In the lab, WSe2 (P63/mmc) shows a band gap of 1.2 eV (n-type). At the GW (G0W0 from PBE) level, 2H-WSe₂ (-2.25% (0001) biaxial strain, out-of-plane dimension fixed) shows a theoretical energy gap of 1.21 eV.
At the DFT (PBE) level, trigonal ScBN₂ (P3m1) (at the lattice parameters of AlBN₂) shows a theoretical energy gap of 1.74 eV.
In the lab, HfO2 (monoclinic, P21/c) shows a band gap of 5.7 eV. According to r²SCAN+D3(BJ), anatase HfO₂ has a theoretical energy gap of 5.03 eV.
According to DFT (r2SCAN), monoclinic GaAl₂Sb₂As (Cm) has a theoretical energy gap of 0.75 eV.
As measured, CdGa2S4 (I-4) has a band gap of 3.44 eV. According to HSE06@PBE, defect chalcopyrite CdGa2S4 (I-4) has a theoretical energy gap of 3.06 eV.
According to DFT (PBE), KAlZr2O6 (Amm2) has a theoretical energy gap of 3.26 eV.
According to DFT (r2SCAN), rhombohedral SnPbSeTe (R3m) has a theoretical energy gap of 0.48 eV.
According to DFT (PBEsol), trigonal HgZn₃S₄ (P3m1) ((0001)-plane biaxial strain: -0.75%) has a theoretical energy gap of 0.64 eV.